Simulation summary

Calculations on SnSi3C2Ge2 in Cmm2 with GFN1-xTB (tight binding) yield a V/N of 16 Å^3/atom.
With HSE06, we obtain for a two-dimensional (2D) nanosheet of Ge2MoCrTe6 (biaxially strained in plane by +2%) a magnetization M of 0.6 μB per atom.
With PBE, we obtain for ordered Mg0.25Zn0.75O in Cm, monoclinic ((100) plane strained biaxially by -3%) a calculated direct gap Eg,dir of 1.188 eV. In experiments on Mg0.25Zn0.75O (alloy, P63mc), the band gap is 3.83 eV (film, optical absorption).
With PBEsol, we obtain for ordered Ta1.6Nb0.4Si in C2/m, monoclinic (remark: doubtful: the cells may differ in a second way, such as a distortion that only some of them made, so their differences needn't come from the stated change) an electronic density of states near the Fermi level (within about 0.4 eV) of 0.469 states/eV per atom.
Calculations on rocksalt rubidium bromide with PBE yield a static relative permittivity of 6. When it is measured, the static permittivity is 4.87.
With SevenNet-l3i5 (machine-learned potential), we obtain for ordered Sn0.75Si0.25O2 in C2, monoclinic a ΔHf of -1.8 eV/atom.
Calculations on a sheet of PbHfNP (+1.5% biaxial strain in its plane) with LDA yield an electronic density of states near the Fermi level (within about 0.2 eV) of 0.278 states/eV per atom.
With PBEsol, we obtain for PtCs2C2 in P-3m1, trigonal a me* of 0.31 m₀.
Calculations on a sheet of WSSe (+1.2% biaxial strain in its plane) with PBE (remark: doubtful) yield an ionization potential (IP) of 5.6 eV.
With PBE, we obtain for NiCo3Si8 in Pm-3m, cubic ((110) plane strained biaxially by -1.5%) a V/N of 13 Å^3/atom.
Calculations on 6H-SiC in P63mc with rev-vdW-DF2 yield a longitudinal sound velocity vl (polycrystalline) of 12.08 km s⁻¹, a transverse wave speed cT in a polycrystalline solid of 7.669 km s⁻¹ and a Debye temperature ΘD from the average sound velocity of 1149 K. As measured, it has a longitudinal speed of sound of 13300 m/s (6H, 300 K, ultrasonic resonance) and a Debye temperature of 1200 K (6H, 300 K). As measured, SiC (phase not stated) has a transverse speed of sound of 7.5 km/s (ceramic, 298 K, hot-pressed).
Calculations on Cs3ClBr2 in P-6m2, hexagonal with LDA yield an elastic stiffness constant C33 of 33.29 GPa, an elastic stiffness constant C44 of 12.37 GPa, a ν_VRH of 0.356, a longitudinal sound velocity vl (polycrystalline) of 2.532 km s⁻¹, a transverse wave speed cT in a polycrystalline solid of 1.197 km s⁻¹ and a Debye temperature ΘD from the average sound velocity of 116.2 K.
Calculations on HgAsNI2 in Amm2, orthorhombic (at 3 gigapascals) with HSE06@PBE yield a calculated direct gap Eg,dir of 1.896 eV.
With PBEsol, we obtain for MoReS2Te2 in Imm2 (+1% biaxial strain in the (001) plane) a maximum first-shell Mo–neighbour separation r_max of 2.342 Å and a perpendicular strain ε⊥ along the (001) normal of -1.308 %.
Calculations on SnCdTl2Te4 in I-42m, tetragonal with LDA yield a me* of 0.17 m₀.
Calculations on FeMg3Sr4F16 in Cm, monoclinic with PBE+U yield a largest atomic spin magnetic moment of 3.780 μB.
Calculations on KSrVO4 (potassium strontium vanadate) in Pnma, orthorhombic ((100) plane strained biaxially by -1.5%) with PBE yield a harmonic mean of the directional hole effective masses of 2.179 m₀, an E_strain of 2.994 meV/atom and an average in-plane normal stress (+ tensile, − compressive) of -1.765 GPa.
Calculations on WMo3S8 in Pmm2 with PET-MAD-S 1.6+D3(BJ) (machine-learned potential) (remark: without LO-TO splitting) yield a top zone-centre optical mode of 443 cm⁻¹.
With GFN1-xTB (tight binding), we obtain for Si (silicon) in C2/m, monoclinic (+1.2% uniaxial deformation along [100]) a V/N of 23 Å^3/atom. Experimentally, unstrained Si (Fd-3m) has a volume of 20.02 Å³/atom (diffraction).
Calculations on HgBa2B2O6 in R-3m, rhombohedral (at 2.5 gigapascals) with PBE yield a (V − V0)/V0 of -3.239 %.
With PBE, we obtain for MoNbN2 in P-3m1, trigonal an electronic density of states near the Fermi level (within about 0.2 eV) of 0.386 states/eV per atom and an average band velocity magnitude at EF of 6.126 10⁵ m/s.
Calculations on AlYO3 in P3m1 (-1% biaxial strain in the (0001) plane) with PBEsol yield a V/N of 12 Å^3/atom. As measured, unstrained AlYO3 (P63/mmc) has a volume of 12.34 Å³/atom (diffraction).
With SevenNet-0+D3(BJ) (machine-learned potential), we obtain for ordered In1.5Ga0.5O3 in R-3, rhombohedral (R-3 ordering, 12% unlike pairs) a total energy with respect to the R3-ordered phase of 4.326 meV/atom.
With HSE06@PBE, we obtain for Cs2S3 in Cmc21 a calculated electronic band gap of 2.4 eV.